Simulation summary

| Crystal | Space group | System | Functional | Computed band gap [eV] | experimental value |
|---|---|---|---|---|---|
| cubic BaZrO3 | Pm-3m | +0.75% shear strain between [001] and [110] | PBEsol | 3.13 | unstrained BaZrO3 (perovskite, Pm-3m): band gap = 5.0 eV (powder, optical spectroscopy) |
| CuAg | Pm$\bar{3}$m | - | PBEsol | 0.00 | - |
| corundum-type gallia | - | - | HSE06@PBE | 4.40 | band gap = 5.1 eV (α, corundum) |
| Ti$_4$O$_7$Te | Pmm2 | - | HSEsol | 0.39 | - |
| Mg$_2$BiTe$_2$ | P6$_3$/mmc | - | optB88-vdW | 0.00 | - |
| B$_2$NP | P$\bar{6}$m2 | - | optB88-vdW | 0.00 | - |
| InAl$_5$N$_6$ | P3m1 | ε$_{biax}$ = -2.4% in the (0001) plane, all other strains zero | HSE06@PBE | 2.68 | - |
| In$_2$AlN$_3$ | P$\bar{3}$m1 | under an applied pressure of 2 GPa | HSE06@PBE | 1.96 | - |
| BaPbZr2O6 | Cm | - | RPBE | 3.45 | - |
| InAlPAs | R3m | (0001)-plane biaxial strain: -2% | HSE06@PBE | 1.37 | - |
| silver tetrafluoroaurate | I4/mcm | ε$_{biax}$ = +2% in the (001) plane, all other strains zero | PBE0@PBE | 3.97 | - |
| berndtite (stannic sulfide) | P$\bar{3}$m1 | - | PBEsol | 1.13 | band gap = 2.28 eV (single crystal, 300 K, indirect, XPS and IPES) |